Simulation summary

MnOsAl in P4/nmm (-2% uniaxial strain along [100]) was studied in r²SCAN, where its volume per atom equals 12.4 Å³/atom.

MgCd₃SSe₃ in R3m (biaxial ε_∥ = +2%, (0001) plane) was studied in PBEsol, where its volume per atom equals 27.3 Å³/atom.

chalcopyrite AgAlS₂ was studied in r²SCAN, where its volume per atom equals 21.2 Å³/atom. Measurements on it find a volume of 20.80 Å³/atom (diffraction).

Within r²SCAN, InGa₂NPAs in P1 is found to have a volume per atom of 19.1 Å³/atom.